First-principles data

tetragonal Zr₂Cu
functional: PBEsol
mean atomic volume: 19 Å^3/atom
experiment: volume = 19.33 Å³/atom (diffraction)

Ca₂Al₃GaTe₈ [C2]
functional: PET-OMAD-S (machine-learned potential)
remark: doubtful: it relaxed to a cell whose proportions differ from the given one's by over 8%
ΔHf: -0.7 eV/atom

Au₄Li₃ [Immm]
functional: PBEsol
frequency of the lowest Γ-point optical mode (negative values denote imaginary frequencies): 36.36 cm^-1

NiAl₇ [I4/mmm]
functional: r²SCAN
bulk elastic modulus: 108 GPa

Pt₇AlGe₂ [I4/mmm]
functional: PET-OMat-S (machine-learned potential)
frequency of the lowest Γ-point optical mode (negative values denote imaginary frequencies): 55.60 cm^-1

carbon diselenide [R-3c]
functional: rev-vdW-DF2
mean atomic volume: 29 Å^3/atom

scheelite SrWO4 [I41/a]
functional: mBJ
remark: doubtful
hole effective mass (harmonic mean over directions): 3.106 mₑ

In2SnS [I-42d]
functional: MACE-MPA-0+D3(BJ) (machine-learned potential)
bulk elastic modulus: 50 GPa

LaLuAsBi [R3m]
functional: AM05
remark: doubtful: it includes the strain energy of another functional's geometry
ΔHf: -1.1 eV/atom

Ba₂AuO₂F [R-3m]
functional: r²SCAN
ΔHf: -2.5 eV/atom

Sr₆SnO₈ [Fm-3m]
functional: PBEsol
mean atomic volume: 17 Å^3/atom

BaAgPS₄ [I-4]
functional: PBEsol+D3
remark: doubtful: it relaxed to a cell whose proportions differ from the given one's by over 8%; without LO-TO splitting
highest optical phonon frequency at Γ: 533 cm^-1

NpNi₂Ge₂ [I4/mmm]
functional: HSE12s
remark: not the ground state
mean atomic volume: 16 Å^3/atom

Mn2HgC [R-3m], spins parallel
functional: PBEsol
mean atomic volume: 12 Å^3/atom

LaMoN3 [Ama2]
functional: BEEF-vdW
energy at which optical absorption first reaches 10 per micrometre: 2.010 eV
optical reflectance for 589 nm light: 33.18 %
589 nm refractive index: 3.588
k (589 nm): 0.656
193 nm refractive index: 2.026
k (193 nm): 1.848

AuAg₄Zn₄ [I4/mmm]
functional: PBEsol
computed bandgap energy: 0.0 eV

MnIr₂Al₄ [R-3m]
functional: HSE06
C13: 82.43 GPa
C33: 288.4 GPa
C44: 66.29 GPa
largest atomic spin magnetic moment: 3.977 Bohr magnetons
Poisson's ratio (Voigt–Reuss–Hill average): 0.285
longitudinal sound velocity vl (polycrystalline): 5.607 km s⁻¹

Pb5SnS5Se [Pm]
functional: r²SCAN
remark: doubtful
effective mass of electrons: 0.23 mₑ

Ag₃PSe₄ [Pmn2₁]
functional: PBEsol
hole effective mass (harmonic mean over directions): 0.754 mₑ

Mn₂Ni₅Si [Pbam]
functional: PBEsol+DMFT
computed bandgap energy: 0.0 eV

Mo₂IrO₆ [P-3m1], at 5 GPa
functional: LDA
remark: not the ground state
DOS near EF (about ±0.2 eV): 0.448 states/eV per atom
spin polarization near the Fermi level: -47.25 %
largest atomic spin magnetic moment: 1.550 Bohr magnetons

Ba₂PBr [R-3m]
functional: HSE06
ΔHf: -1.8 eV/atom

KRhF₆ [R-3]
functional: PBEsol
mean atomic volume: 15 Å^3/atom

calcium disulfide [P-3m1]
functional: vdW-DF-C09
DOS near EF (about ±0.2 eV): 1.016 states/eV per atom
Fermi-surface average of vF: 2.410 10⁵ m/s
ΔE (vs. Pna21 phase): 639.2 meV per atom